First-principles data

When silver cadmium aluminum telluride (AgCdAlTe3) (#8) is calculated with HSE06+SOC, the calculated widest gap near the Fermi level is 1.207 eV and the calculated gap between filled and empty levels is 1.207 eV. When lanthanum palladium zinc oxide (La2PdZnO6) (#148) is calculated with sX-LDA, the calculated widest gap near the Fermi level is 3.072 eV and the calculated gap between filled and empty levels is 3.072 eV. We ran vdW-DF on a Cd substitutional on Ga (Cd(Ga)) (site 2 of 7) in Al1 As4 Ga7 P4 (#160) (14.3% Cd doping) (remark: doubtful: the cells may be in different spin or electronic states, so their differences needn't come from the stated change) and found that its calculated widest gap near the Fermi level is 0.252 eV. We ran GW (G0W0@r2SCAN) on Se substituting for S (next to 1 S) in BaPd2S4 (P21/m) (1 in 32) and found that its calculated widest gap near the Fermi level is 1.742 eV and its calculated gap between filled and empty levels is 1.742 eV. We ran HSE on the neutral O interstitial (O(i)) in indium gallium nitride (In6GaN7) (#44) (28-site supercell) and found that its calculated widest gap near the Fermi level is 0.697 eV and its calculated gap between filled and empty levels is 0.697 eV. We ran r²SCAN on a Sb substitutional on Se (Sb(Se)) in Be1 Se1 Te1 Zn1 (#160) (1-in-7 replacement) and found that its calculated widest gap near the Fermi level is 1.966 eV. We ran RS-DDH on a P substitutional on N (P(N)) in Mo1 N1 Na5 O4 (#63) (1-in-4 replacement) and found that its calculated widest gap near the Fermi level is 4.485 eV and its calculated gap between filled and empty levels is 4.485 eV. We ran HSE on Hg substituting for Cd (site 3 of 3) in MgCd3Zn4O8 (Pm) (1 in 6) and found that its calculated widest gap near the Fermi level is 1.759 eV and its calculated gap between filled and empty levels is 1.759 eV. When a Ru substitutional on Be (Ru(Be)) in bromellite (beryllium monoxide) (12.5% Ru doping) is calculated with GGA-PBEsol, the calculated widest gap near the Fermi level is 2.264 eV and the calculated gap between filled and empty levels is 1.317 eV. Measurements on undoped BeO (wurtzite, P63mc) find a band gap of 10.6 eV. When a neutral P-on-Bi antisite (P(Bi)) in Bi1 Ga2 P1 (#122) (32-site supercell) is calculated with HSE, the calculated widest gap near the Fermi level is 0.454 eV and the calculated gap between filled and empty levels is 0.454 eV. We ran DD-PBE0 on a S substitutional on As (S(As)) in As2 Cs2 Ge1 (#72) (1-in-12 replacement) and found that its calculated widest gap near the Fermi level is 1.063 eV, its calculated gap between filled and empty levels is 1.063 eV, its net spin moment of the cell is 1 μB and its largest spin moment on one atom is 0.188 μB. When Al2 Ga2 P3 Sb1 (#5) is calculated with HSE, the calculated widest gap near the Fermi level is 1.754 eV and the calculated gap between filled and empty levels is 1.754 eV. We ran HSE on a Ga substitutional on Cu (Ga(Cu)) in stannite Cu2HgSiTe4 (#121) (1-in-8 replacement) and found that its calculated widest gap near the Fermi level is 0.562 eV and its calculated gap between filled and empty levels is 0.000 eV. When a neutral S vacancy (V(S)) (site 4 of 4) in cadmium zinc sulfide (Cd3ZnS4) (#9) (32-site supercell) is calculated with HSE, the calculated widest gap near the Fermi level is 2.425 eV and the calculated gap between filled and empty levels is 2.425 eV. When Cl substituting for Se (site 1 of 2) in Cd5SSe2Te2 (Cm) (1 in 6) is calculated with HSE, the calculated widest gap near the Fermi level is 1.182 eV and the calculated gap between filled and empty levels is 0.000 eV. We ran DD-r2SCANH on hafnium tin oxide (HfSn3O8) (#8) and found that its calculated widest gap near the Fermi level is 5.630 eV and its calculated gap between filled and empty levels is 5.630 eV. We ran vdW-DF2 on a Bi substitutional on In (Bi(In)) (site 1 of 2) in bixbyite indium sesquioxide (#206) (1-in-16 replacement) and found that its calculated widest gap near the Fermi level is 1.112 eV and its calculated gap between filled and empty levels is 1.112 eV. In experiments on undoped In2O3 (bixbyite, Ia-3), the band gap is 2.9 eV. When CaNi4O8 (R-3m) is calculated with HSE, the calculated widest gap near the Fermi level is 1.490 eV, the calculated gap between filled and empty levels is 1.490 eV and the largest spin moment on one atom is 1.696 μB. We ran r2SCAN+D3(BJ) on In7GaGeP7 (P1) (middle pair) and found that its calculated widest gap near the Fermi level is 0.666 eV and its calculated gap between filled and empty levels is 0.000 eV. We ran DSH on a neutral P vacancy (V(P)) (site 5 of 8) in indium gallium aluminum phosphide (In3Ga3Al2P8) (#6) (32-site supercell) and found that its calculated widest gap near the Fermi level is 0.523 eV and its calculated gap between filled and empty levels is 0.000 eV. When magnesium nickel oxide (Mg3Ni5O8) (#166) is calculated with r2SCAN+rVV10 (remark: not the ground state), the calculated widest gap near the Fermi level is 1.253 eV and the calculated gap between filled and empty levels is 1.253 eV. When a neutral Ag vacancy (V(Ag)) (12-fold site) in silver gold sulfide (Ag3AuS2) (#15) (24-site supercell) is calculated with MN15-L, the calculated widest gap near the Fermi level is 1.506 eV and the calculated gap between filled and empty levels is 0.000 eV. When calcium gallium oxide (Ca2Ga2O5) (#46) is calculated with LDA, the calculated widest gap near the Fermi level is 2.332 eV and the calculated gap between filled and empty levels is 2.332 eV. We ran MS-B86bl on a Pb substitutional on Na (Pb(Na)) in sodium hexafluorostannate(IV) (#162) (1-in-6 replacement) and found that its calculated widest gap near the Fermi level is 4.524 eV and its calculated gap between filled and empty levels is 0.000 eV.